Calculated properties

DFT-PBE run on Rb2S3 in Cmc2_1 finished: a = 7.565 Å, unit-cell parameter b = 10.69 Å, lattice constant c = 7.942 Å, mass per unit volume = 2.762 g/cm3, avg. NN distance rNN = 2.591 Å, minimum interatomic distance = 2.105 Å [experiment: a = 7.513, b = 10.375, c = 7.769 Å (diffraction, on the paper's own axes), density 2.68 g/cm³]
DFT-PBEsol run on ZrZnO3 in R3c, Al_Zn, 1 in 8 finished: a = 5.301 Å, lattice constant c = 14.31 Å, doped-site bond distance d_avg, averaged over the 3 nearest neighbours = 1.876 Å, volume change per atom = -0.006 %
DFT-r2SCAN run on LaKSiS4 in P2_1/m, Y_La, 1 in 4 finished: a = 6.564 Å, unit-cell parameter b = 6.625 Å, lattice constant c = 8.680 Å, doped-site bond distance d_avg, averaged over the 6 nearest neighbours = 2.809 Å, volume change per atom = -1.026 %
DFT-PBEsol run on laffittite (HgAgAsS3), P_S (next to 2 Ag, 1 As and 1 Hg), 5.56% P finished: a = 6.629 Å, unit-cell parameter b = 11.24 Å, lattice constant c = 7.643 Å, doped-site bond distance d_avg, averaged over the 4 nearest neighbours = 2.406 Å, volume change per atom = -0.182 %
DFT-PBE run on half-Heusler PtYSb, Sc_Y, 1 in 8 finished: a = 6.591 Å, doped-site bond distance d_avg, averaged over the 4 nearest neighbours = 2.760 Å, volume change per atom = -1.196 %
DFT-PBEsol run on GaAl3N4 in Pm, Si substituting for Al (site 3 of 3), 1 in 12 finished: a = 5.077 Å, unit-cell parameter b = 3.129 Å, lattice constant c = 5.409 Å, doped-site bond distance d_avg, averaged over the 4 nearest neighbours = 1.789 Å, volume change per atom = 0.484 %
DFT-r2SCAN run on InGa2Al3N6 in P1 finished: a = 3.191 Å, unit-cell parameter b = 5.193 Å, lattice constant c = 8.498 Å, mass per unit volume = 5.034 g/cm3, avg. NN distance rNN = 1.913 Å, average distance from In to its 4 nearest neighbors = 2.118 Å
DFT-PBEsol run on Si2CGe in P3m1, As_C, 1 in 9 finished: a = 3.504 Å, lattice constant c = 5.950 Å, doped-site bond distance d_avg, averaged over the 4 nearest neighbours = 2.452 Å, volume change per atom = 4.782 %
DFT-r2SCAN run on Pt5Co3GeSi7 in Pm, Al_Si (site 5 of 7), 14.3% Al finished: a = 8.034 Å, unit-cell parameter b = 3.496 Å, lattice constant c = 8.045 Å, doped-site bond distance d_avg, averaged over the 8 nearest neighbours = 2.558 Å, volume change per atom = 1.017 %
DFT-PBE run on ordered W0.5Mo1.5N in Imm2 finished: a = 4.211 Å, unit-cell parameter b = 4.240 Å, lattice constant c = 8.230 Å, mass per unit volume = 11.29 g/cm3, avg. NN distance rNN = 2.119 Å, minimum interatomic distance = 2.108 Å
DFT-r2SCAN run on chalcopyrite-type SnZnSb2 (remark: doubtful: the k-mesh, or the interpolation on it, may be too coarse) finished: a = 6.362 Å, lattice constant c = 12.50 Å [experiment: a = 6.284, c = 12.556 Å (295 K, powder XRD)]
DFT-PBE run on fluorite-type CoSi2 finished: a = 5.358 Å [experiment: a = 5.36 Å (fluorite, 298 K)]
DFT-PBE run on AlGaO3 in R3c, Ge_Ga, 1 in 8 finished: a = 4.958 Å, lattice constant c = 13.37 Å, doped-site bond distance d_avg, averaged over the 6 nearest neighbours = 2.083 Å, volume change per atom = 1.117 %
DFT-PBE run on InAlSc4N6 in C2/m, O_N (next to 2 Al, 1 In and 3 Sc), 8.33% O finished: a = 16.35 Å, unit-cell parameter b = 3.182 Å, lattice constant c = 5.506 Å, doped-site bond distance d_avg, averaged over the 6 nearest neighbours = 2.295 Å, volume change per atom = 0.036 %
DFT-r2SCAN run on ZnCdMgO3 in Cm, Ag_Cd (site 1 of 2), 16.7% Ag finished: a = 12.35 Å, unit-cell parameter b = 3.315 Å, lattice constant c = 8.031 Å, doped-site bond distance d_avg, averaged over the 4 nearest neighbours = 2.188 Å, volume change per atom = -0.527 %
DFT-r2SCAN run on ordered In0.5Al0.5P in Cm, Zn_In (site 3 of 3), 11.1% Zn finished: a = 13.26 Å, unit-cell parameter b = 3.973 Å, lattice constant c = 11.40 Å, doped-site bond distance d_avg, averaged over the 4 nearest neighbours = 2.407 Å, volume change per atom = -1.385 %
DFT-PBE run on ordered W0.5Mo0.5O3 in P4mm, N_O (next to 1 W), 4.17% N finished: a = 5.338 Å, lattice constant c = 4.059 Å, average distance from the impurity site to its closest neighbour = 1.805 Å, volume change per atom = 0.079 %
DFT-PBEsol run on AgCl, (001) thin film, about 11 Å thick finished: a = 3.850 Å, avg. NN distance rNN = 2.701 Å, thickness d from the bottommost to the topmost atom = 8.371 Å
DFT-PBEsol run on ScYN2 in C2/m, Zr_Y, 1 in 8 finished: a = 10.89 Å, unit-cell parameter b = 3.288 Å, lattice constant c = 5.702 Å, doped-site bond distance d_avg, averaged over the 6 nearest neighbours = 2.264 Å, volume change per atom = -1.580 %
DFT-PBEsol run on Nb2Ti2CN3 in Pmmm finished: a = 3.062 Å, unit-cell parameter b = 4.301 Å, lattice constant c = 6.141 Å
DFT-PBEsol run on zincblende Sn0.5Ge0.5, Al_Sn, 25% Al finished: a = 6.017 Å, doped-site bond distance d_avg, averaged over the 4 nearest neighbours = 2.506 Å, volume change per atom = -4.438 %
DFT-PBE run on ordered CdS0.75Se0.25 in R3m finished: a = 4.244 Å, lattice constant c = 41.63 Å
DFT-PBE run on B1 PbS finished: a = 6.006 Å [experiment: a = 5.935 Å (rock salt, 300 K)]
DFT-PBEsol run on WGeSi in I4mm finished: a = 3.255 Å, lattice constant c = 8.009 Å, mass per unit volume = 11.14 g/cm3, avg. NN distance rNN = 2.629 Å, minimum interatomic distance = 2.627 Å
DFT-PBEsol run on As2Se3, two-dimensional (2D) nanosheet finished: a = 4.126 Å, unit-cell parameter b = 12.01 Å, thickness d from the bottommost to the topmost atom = 2.942 Å
DFT-PBEsol run on GaW3N in Pm-3m, S_N, 14.3% S finished: a = 4.128 Å, doped-site bond distance d_avg, averaged over the 6 nearest neighbours = 2.231 Å, volume change per atom = 3.306 %
DFT-PBE run on HfWN2 in P-6m2, Nb substituting for W, 11.1% Nb finished: a = 2.952 Å, lattice constant c = 5.905 Å, doped-site bond distance d_avg, averaged over the 6 nearest neighbours = 2.196 Å, volume change per atom = 0.283 %
DFT-PBEsol run on Na in P63/mmc (remark: doubtful) finished: a = 3.658 Å, lattice constant c = 6.129 Å, avg. NN distance rNN = 3.658 Å, minimum interatomic distance = 3.658 Å [experiment: a = 3.767, c = 6.154 Å (α, hP2, below 36 K)]
DFT-PBEsol run on TiSiC2 in P3m1, P_C (site 6 of 6), 1 in 24 finished: a = 3.189 Å, lattice constant c = 16.08 Å, doped-site bond distance d_avg, averaged over the 4 nearest neighbours = 2.246 Å, volume change per atom = 2.065 %
DFT-PBEsol run on VPO5 in C2/m, Ge_P, 1 in 4 finished: a = 9.196 Å, unit-cell parameter b = 6.256 Å, lattice constant c = 6.274 Å, doped-site bond distance d_avg, averaged over the 4 nearest neighbours = 1.760 Å, volume change per atom = 4.910 %
DFT-PBEsol run on MnP-type NiSi in Pnma, Ga_Si, under -0.5% of biaxial strain in the (001) plane, 25% Ga finished: a = 5.113 Å, unit-cell parameter b = 3.299 Å, lattice constant c = 5.701 Å, doped-site bond distance d_avg, averaged over the 8 nearest neighbours = 2.457 Å, volume change per atom = 2.252 %
DFT-r2SCAN run on TiZr2HfO8 in P2, N_O (site 2 of 4), 1 in 32 finished: a = 5.592 Å, unit-cell parameter b = 5.597 Å, lattice constant c = 5.905 Å, doped-site bond distance d_avg, averaged over the 3 nearest neighbours = 2.093 Å, volume change per atom = 0.451 %